Simulation summary

Crystal; Symmetry; Case; Method; Remark; Result; lab value
VWSSe3; P3m1; -; rev-vdW-DF2; -; cell volume per atom 19.3 Å^3/atom; -
CsCl-type CsBr; Pm-3m; at 2 GPa; SCAN; -; average electron effective mass 0.50 m_0; -
GeO6Si2; C222; biaxial ε∥ = -0.8%, (001) plane; rigid-ion Morse (force field); -; "E_strained − E_unstrained 0.782 meV per atom; mean in-plane stress σ∥ (positive = tensile) -1.056 GPa"; -
Ca6Sb3Br2Cl; P31m; -; PET-OMAD-S (machine-learned potential); -; "elastic stiffness constant C44 3.67 GPa; Poisson's ratio (Voigt–Reuss–Hill average) 0.370; polycrystalline longitudinal elastic wave velocity vl 3.563 km s⁻¹; aggregate shear-wave velocity VS 1.617 km s⁻¹; elastic Debye temperature θD 167.4 K"; -
SnCdS2 (tin cadmium sulfide); -; 2D sheet; PBEsol; doubtful; ionisation energy 5.80 eV; -
FeB-type HfSi; Pnma; -; PBEsol; -; "lattice parameter along the a axis 6.838 angstrom; unit-cell edge length b 3.766 angstrom; length of lattice vector c 5.212 angstrom; theoretical density 10.22 g/cm3; mean nearest-neighbour (NN) spacing 2.573 angstrom; shortest center-to-vertex distance in the Si coordination polyhedron 2.455 angstrom"; a = 6.889, b = 3.772, c = 5.223 Å (diffraction, on the paper's own axes), density 10.28 g/cm³ (X-ray)
ZnCl2; -; sheet, -1% biaxial strain in its plane; r2SCAN+D3(BJ); -; theoretical Eg (direct) 5.477 eV; -
calcium magnesium silicide; P4/nmm; -; PBEsol; -; cell volume per atom 22.8 Å^3/atom; CaMgSi (Pnma): volume 22.93 Å³/atom (296 K, diffraction)
Mn3AlC (manganese aluminum carbide); Pm-3m; under uniaxial strain of -1.6% in the [110] direction; revPBE; -; theoretical VBM–CBM gap 0.00 eV; -
O5SiZn3; R3m; -; rigid-ion Morse (force field); without LO-TO splitting; highest optical phonon frequency at Γ 1067 cm^-1; -
Hf3ZrO8; P1; -1.5% biaxial strain in the (001) plane; HSE06@PBE; -; theoretical VBM–CBM gap 6.19 eV; -
GeSe4Sn; -; 2D sheet, biaxial strain ε∥ = -2.4%; PBEsol; -; minimum optical phonon frequency ω_min at the Γ point (imaginary modes negative) 61.63 cm^-1; -
GeBiSbS4; I-4m2; at 6 GPa; MACE-MPA-0 (machine-learned potential); -; cell volume per atom 22.1 Å^3/atom; -
Al2PSb; R3m; -; r2SCAN; without LO-TO splitting; highest optical phonon frequency at Γ 419 cm^-1; -
anatase titanium dioxide; I41/amd; under uniaxial strain of +2% in the [110] direction; Buckingham (force field); -; "E_strained − E_unstrained 2.246 meV per atom; stress along the uniaxial loading direction (positive for tension) 3.214 GPa"; -
BiSb3Se2Te4; -; 2D sheet, uniaxial Δa/a0 = +1%, with a the shortest lattice vector; PET-MAD-S 1.6 (machine-learned potential); -; "E_strained − E_unstrained 0.494 meV per atom; 2D uniaxial stress σ (positive in tension) 0.508 N/m"; -